Simulation summary

Calculations on MgZn2Cd2O5 in Cm with PBEsol yield a ρ of 5.696 g/cm³, a mean NN distance of 2.012 Å, a unit-cell parameter a of 11.25 Å, a cell length b of 3.344 Å, a lattice parameter c of 8.262 Å and a cell angle beta (conventional cell) of 120.3 deg.
Calculations on Tl9Sb2AsS9 in P3m1 with PBE yield a ρ of 6.431 g/cm³, a mean NN distance of 2.683 Å, a unit-cell parameter a of 9.830 Å, a lattice parameter c of 7.549 Å, a mean interatomic distance between arsenic and its 3 nearest neighbouring atoms of 2.288 Å and a mean interatomic distance between antimony and its 3 nearest neighbouring atoms of 2.466 Å.
With PBE, we obtain for Fe4Co6AlGa in I4/mmm a ρ of 8.015 g/cm³, a mean NN distance of 2.455 Å, a unit-cell parameter a of 4.043 Å, a lattice parameter c of 17.07 Å, a mean interatomic distance between aluminum and its 8 nearest neighbouring atoms of 2.510 Å and a mean interatomic distance between gallium and its 8 nearest neighbouring atoms of 2.510 Å.
Calculations on Hf5GeN8 in R-3m with r2SCAN yield a ρ of 10.10 g/cm³, a mean NN distance of 2.081 Å, a unit-cell parameter a of 6.370 Å, a lattice parameter c of 15.12 Å, a mean interatomic distance between germanium and its 4 nearest neighbouring atoms of 2.098 Å and a mean interatomic distance between hafnium and its 4 nearest neighbouring atoms of 2.129 Å.
Calculations on L12 PtAu3 in Pm-3m with PBEsol yield a ρ of 19.88 g/cm³, a mean NN distance of 2.852 Å, a unit-cell parameter a of 4.034 Å, a mean interatomic distance between platinum and its 12 nearest neighbouring atoms of 2.852 Å and a mean interatomic distance between gold and its 12 nearest neighbouring atoms of 2.852 Å.
Calculations on Mg2GeSiO6 in R3 with PBE yield a ρ of 4.266 g/cm³, a mean NN distance of 1.867 Å, a unit-cell parameter a of 4.901 Å, a lattice parameter c of 13.77 Å and a mean interatomic distance between magnesium and its 3 nearest neighbouring atoms of 2.026 Å.
Calculations on Hf2SnS2Se4 in Cm with r2SCAN+D3(BJ) yield a ρ of 6.379 g/cm³, a mean NN distance of 2.595 Å, a unit-cell parameter a of 13.98 Å, a cell length b of 3.719 Å, a lattice parameter c of 8.893 Å and a cell angle beta (conventional cell) of 105.5 deg.
With r2SCAN, we obtain for Cd4Hg2SeSTe4 in C2 a ρ of 6.255 g/cm³, a mean NN distance of 2.719 Å, a unit-cell parameter a of 6.412 Å, a cell length b of 19.01 Å, a lattice parameter c of 6.412 Å and a cell angle beta (conventional cell) of 90.01 deg.
With PBEsol, we obtain for BaSrAg4O4 in I-4m2 a ρ of 6.904 g/cm³, a mean NN distance of 2.145 Å, a unit-cell parameter a of 5.719 Å, a lattice parameter c of 10.60 Å, a mean interatomic distance between barium and its 6 nearest neighbouring atoms of 2.768 Å and a mean interatomic distance between strontium and its 6 nearest neighbouring atoms of 2.709 Å.
Calculations on K2FCl in Pma2 with PBE yield a ρ of 1.954 g/cm³, a mean NN distance of 2.713 Å, a unit-cell parameter a of 5.972 Å, a cell length b of 6.112 Å, a lattice parameter c of 6.177 Å and an average K nearest-neighbor distance of 2.623 Å.
With PBEsol, we obtain for PdPt2Co3O6 in C2/m a ρ of 10.56 g/cm³, a mean NN distance of 1.910 Å, a unit-cell parameter a of 4.866 Å, a cell length b of 8.428 Å, a lattice parameter c of 6.119 Å and a cell angle beta (conventional cell) of 105.4 deg.
Calculations on MgCd3O4 in P3m1 with PBEsol yield a ρ of 5.803 g/cm³, a mean NN distance of 2.109 Å, a unit-cell parameter a of 3.508 Å, a lattice parameter c of 11.43 Å, a mean interatomic distance between cadmium and its 4 nearest neighbouring atoms of 2.181 Å and a mean interatomic distance between magnesium and its 4 nearest neighbouring atoms of 2.052 Å.
Calculations on Sn2SiGeO8 in P1 with r2SCAN yield a ρ of 3.874 g/cm³, a mean NN distance of 1.759 Å, a unit-cell parameter a of 4.959 Å, a cell length b of 5.234 Å, a lattice parameter c of 7.709 Å and a mean interatomic distance between silicon and its 4 nearest neighbouring atoms of 1.624 Å.
With PBEsol, we obtain for FeNiB2 in Pmc21 a ρ of 7.363 g/cm³, a mean NN distance of 1.950 Å, a unit-cell parameter a of 3.039 Å, a cell length b of 3.902 Å, a lattice parameter c of 5.179 Å and a mean interatomic distance between iron and its 7 nearest neighbouring atoms of 2.103 Å.
With PBE, we obtain for FeGa2F9 in P-3m1 a ρ of 3.542 g/cm³, a mean NN distance of 1.919 Å, a unit-cell parameter a of 5.450 Å, a lattice parameter c of 6.676 Å and a mean interatomic distance between gallium and its 6 nearest neighbouring atoms of 1.917 Å.
Calculations on Hg3Zn3Se3Te2S in P31m with PBE yield a ρ of 6.479 g/cm³, a mean NN distance of 2.539 Å, a unit-cell parameter a of 7.436 Å, a lattice parameter c of 7.076 Å, a mean interatomic distance between tellurium and its 4 nearest neighbouring atoms of 2.741 Å and a mean interatomic distance between sulfur and its 4 nearest neighbouring atoms of 2.450 Å.
With PBE, we obtain for CsRbW4O12 in F-43m a ρ of 6.710 g/cm³, a mean NN distance of 2.095 Å, a unit-cell parameter a of 10.43 Å, a mean interatomic distance between cesium and its 6 nearest neighbouring atoms of 3.290 Å and a mean interatomic distance between rubidium and its 6 nearest neighbouring atoms of 3.281 Å.
Calculations on Sb4Se3STe2 in Pm with PBE+D3(BJ) yield a ρ of 6.097 g/cm³, a mean NN distance of 2.812 Å, a unit-cell parameter a of 7.082 Å, a cell length b of 4.087 Å, a lattice parameter c of 9.797 Å and a cell angle beta (conventional cell) of 103.8 deg.
With PBE, we obtain for K2Ba3Ca3 in R3m a ρ of 2.250 g/cm³, a mean NN distance of 4.097 Å, a unit-cell parameter a of 6.831 Å, a lattice parameter c of 33.44 Å and a mean interatomic distance between calcium and its 8 nearest neighbouring atoms of 4.168 Å.
With r2SCAN, we obtain for Sn2TeS in P4/mmm a ρ of 5.756 g/cm³, a mean NN distance of 3.056 Å, a mean interatomic distance between tellurium and its 6 nearest neighbouring atoms of 3.059 Å and a mean interatomic distance between sulfur and its 6 nearest neighbouring atoms of 3.059 Å.
With PBEsol, we obtain for cesium hexaiodoplatinate(IV) (Cs2PtI6) in Fm-3m a ρ of 5.650 g/cm³, a mean NN distance of 2.968 Å, a unit-cell parameter a of 11.29 Å and a mean interatomic distance between cesium and its 12 nearest neighbouring atoms of 3.992 Å. Experiment gives it a = 11.361 Å (diffraction).
Calculations on zinc metagermanate (ZnGeO3) in C2/c with PBEsol yield a ρ of 5.537 g/cm³, a mean NN distance of 1.807 Å, a unit-cell parameter a of 9.727 Å, a cell length b of 9.056 Å, a lattice parameter c of 5.190 Å and a cell angle beta (conventional cell) of 102.6 deg.
With PBEsol, we obtain for ZrTaNbMo3C6 in Pm a ρ of 9.268 g/cm³, a mean NN distance of 2.172 Å, a unit-cell parameter a of 5.421 Å, a cell length b of 3.121 Å, a lattice parameter c of 7.677 Å and a cell angle beta (conventional cell) of 90.21 deg.
With PBE, we obtain for MnFeS2O8 in C2/m a ρ of 3.434 g/cm³, a mean NN distance of 1.584 Å, a unit-cell parameter a of 8.148 Å, a cell length b of 5.344 Å, a lattice parameter c of 6.728 Å and a cell angle beta (conventional cell) of 90.84 deg.